crystal	symmetry	case	observed	theory	remark	result
Al2Nb6O11	P-3m1	-	-	PBE	-	energy of formation -2.47 eV/atom
CdSiO3	R-3	-	CdSiO3 (P21/c): volume 12.62 Å³/atom (293 K, diffraction)	r2SCAN	-	volume 10.3 Å³/atom
MnCrS2Cl	Pnma	-	-	r2SCAN	-	volume 19.0 Å³/atom
NaLuW2O8	P2	-	-	DD-r²SCANH with spin-orbit coupling	-	excess of the least direct gap over the band gap by DD-r2SCANH 0.20 eV
hexagonal NaInSe<sub>2</sub>	P6<sub>3</sub>/mmc	-	NaInSe2 (R-3m): volume 23.79 Å³/atom (diffraction)	r2SCAN	-	volume 24.5 Å³/atom
orthorhombic NiO(OH)	Pmn2<sub>1</sub>	-	-	r²SCAN+U	-	spin polarisation of a current along its best direction 0.0 %; largest altermagnetic splitting 0.00 eV; mean altermagnetic splitting 0.000 eV; lead of the best altermagnetic order over the best other -221.1 meV per magnetic atom
monoclinic La<sub>2</sub>ThO<sub>3</sub>I<sub>3</sub>	C2/m	-	-	r²SCAN+rVV10	-	largest atomic moment 0.13 μB; magnetisation 0.03 T; size of the spin polarisation at Fermi level 65 %; lead of parallel spins over the best other order 11 meV per magnetic atom
Tl2Ra2O5	Ima2	-	-	r2SCAN	the crystal is unstable	energy to give off O2 2.79 eV per molecule
orthorhombic Ti<sub>3</sub>Sn	-	non-spin-polarized	-	PBE	-	shear modulus 41 GPa; Young's modulus 111 GPa
orthorhombic Ba<sub>4</sub>Rh<sub>5</sub>Zn<sub>3</sub>	Amm2	-	-	r2SCAN	-	volume 21.3 Å³/atom
Ta3Re	Pm-3n	-	-	r2SCAN	-	bulk modulus 251 GPa
orthorhombic Cs<sub>5</sub>CoCl<sub>4</sub>F<sub>4</sub>	Cmmm	-	-	r2SCAN	-	density 3.78 g/cm³; energy above competing phases 28 meV/atom; cohesive energy 3.55 eV/atom